With DFT (PBE), we obtain for a neutral Se vacancy in a sheet of PtSSe (36-atom cell) a theoretical largest eigenvalue gap in the neighborhood of the Fermi level of 0.886 eV and a theoretical energy gap between occupied and unoccupied states of 0.886 eV. With DFT (PBEsol), we obtain for Nb-site Sn in NbKF6 (No. 132) (site fraction 1/4) a theoretical largest eigenvalue gap in the neighborhood of the Fermi level of 5.330 eV and a theoretical energy gap between occupied and unoccupied states of 0.000 eV. Calculations on AlInSbAs (No. 156) with PBE0 yield a theoretical largest eigenvalue gap in the neighborhood of the Fermi level of 0.821 eV and a theoretical energy gap between occupied and unoccupied states of 0.821 eV. With r2SCANh, we obtain for AlGaS3 (No. 2) a theoretical largest eigenvalue gap in the neighborhood of the Fermi level of 1.895 eV and a theoretical energy gap between occupied and unoccupied states of 1.895 eV. With rev-vdW-DF2, we obtain for a neutral W antisite on the Se site (site 1 of 3) in W2SSe3 (No. 156) (24-atom simulation cell) (remark: doubtful: the moment doesn't fit the electron count, so bands are partly filled on this k-mesh) a theoretical largest eigenvalue gap in the neighborhood of the Fermi level of 0.326 eV and a theoretical energy gap between occupied and unoccupied states of 0.000 eV. Calculations on neutral Li at an interstitial site in MnO (No. 166) (28-atom simulation cell) with HSEsol (remark: doubtful: the moment doesn't fit the electron count, so bands are partly filled on this k-mesh) yield a theoretical largest eigenvalue gap in the neighborhood of the Fermi level of 2.483 eV, a theoretical energy gap between occupied and unoccupied states of 0.000 eV, a net μ_spin per cell of 0.750 μB and a largest local magnetic moment (spin contribution) of 4.506 μB. When undoped MnO (Fm-3m) is measured, the band gap is 3.9 eV. Calculations on a neutral vacancy on the O sublattice in AlCsO2 (No. 227) (32-atom simulation cell) with HSE06@PBE yield a theoretical largest eigenvalue gap in the neighborhood of the Fermi level of 4.189 eV and a theoretical energy gap between occupied and unoccupied states of 4.189 eV. With mBJ, we obtain for a neutral O vacancy (site 1 of 3) in GeSi2O6 (C2) (36-atom cell) a theoretical largest eigenvalue gap in the neighborhood of the Fermi level of 6.428 eV and a theoretical energy gap between occupied and unoccupied states of 6.428 eV.